Ta4GaAlC2 (P-6m2), (11-20) surface, 4.6 Å film by HSE06 -> theoretical band gap 0.0 eV
monoclinic MgZn2Te3 (Cc, #9), (010) surface plane, d_slab = 19.8 Å by HSE06 -> theoretical band gap 2.7 eV
Ba2CN2I2 (C2/m), (010) surface, 11.9 Å film by HSE06 (remark: doubtful: the cells may differ in a second way, such as a distortion that only some of them made, so their differences needn't come from the stated change) -> theoretical band gap 4.1 eV
monoclinic MgCd3Zn2Te6 (Cm, #8) by HSE06 -> theoretical band gap 1.8 eV
orthorhombic dihafnium nitride (Pnnm, #58), (010) surface plane, d_slab = 5.4 Å by r2SCAN+D3(BJ)+SOC -> theoretical band gap 0.0 eV
orthorhombic Ru2Ni3Al5 (Cmmm, #65), (100) surface plane, d_slab = 6.1 Å by r²SCAN -> theoretical band gap 0.0 eV
La3Pd (Pnma), (100) surface, 10.8 Å film by HSE06 -> theoretical band gap 0.0 eV
LaPdAuSn2 (P4/nmm), (100) surface, 4.6 Å film by HSE12 -> theoretical band gap 0.0 eV
CrPd3Cu3, (0001)-cut slab, approximately 11 Å thick, indexed in the unit cell of the ordered structure by r²SCAN (remark: not the ground state) -> theoretical band gap 0.0 eV
trigonal LaAu2ZnGa2 (P-3m1, #164) by HSE06 -> theoretical band gap 0.0 eV
trigonal LaCuS2 (P3m1, #156), (11-20) surface plane, d_slab = 12.1 Å by HSE12 -> theoretical band gap 2.8 eV
tetragonal SrNi2P2 (I4/mmm, #139) by PBEsol -> theoretical band gap 0.0 eV [measured: SrNi2P2 (phase not stated): band gap 0 eV (a metal, no gap)]
W2RuNi, (100)-cut slab, thickness ≈ 8 Å, indexed as {110} in the underlying tetragonal cell by HSE06 -> theoretical band gap 0.0 eV
Ga2NP, (110) film, about 9 Å thick (on the ordered crystal's own axes), with As for the outermost P by sX-LDA -> theoretical band gap 1.9 eV
La3RuSn, (010)-cut slab, approximately 7 Å thick, indexed in the unit cell of the ordered structure by PBEsol -> theoretical band gap 0.0 eV
tetragonal V5W3Pd4 (I4mm, #107) by PBEsol -> theoretical band gap 0.0 eV
orthorhombic Sr2CdBiSb (Cmc21, #36) by WC -> theoretical band gap 0.2 eV
monoclinic Mg2Cd3Te5 (C2, #5), (100) surface plane, d_slab = 15.3 Å by HSE03 -> theoretical band gap 1.6 eV [measured: Cd0.6Mg0.4Te (alloy, F-43m): band gap 2.35 eV (film, 5 K)]
LaSeO3F (P21/m), (010) surface, 14.7 Å film by HSE06 (remark: doubtful: the cells may differ in a second way, such as a distortion that only some of them made, so their differences needn't come from the stated change) -> theoretical band gap 5.6 eV
tetragonal Hf5Mn4Fe (P4/mmm, #123) by PBEsol -> theoretical band gap 0.0 eV
tetragonal TaRh2 (I41/amd, #141) by PBEsol -> theoretical band gap 0.0 eV
monoclinic BaWN3 (C2/m, #12), (010) surface plane, d_slab = 7.7 Å by HSE06 -> theoretical band gap 1.7 eV
Ir3WO8 (Immm) by PBEsol -> theoretical band gap 0.0 eV
monoclinic Ta3NbRu5Co (Cm, #8) by HSE06 -> theoretical band gap 0.0 eV